Calculated properties

According to rev-vdW-DF2, TaPt2Se2S3Te in Cm, #8 has a formation energy from the elements of -0.52 eV per atom.
At the r²SCAN level, a RuAl8(001) slab in I4/mmm, #139 (thickness t = 7.8 Å) (remark: doubtful) shows a density of states within about 0.2 eV of the Fermi energy of 0.320 states/eV per atom.
At the HISS level, a (010)-cut slab of Tl4InI5 (approx. thickness 10 Å, Na instead of the outermost In) shows an ionization potential of 5.48 eV.
According to GGA-PBEsol, Nb3Se4 in P63/m has a mean atomic volume of 21.1 Å^3/atom. As measured, Nb3Se4 (P63/m) has a volume of 21.48 Å³/atom (diffraction).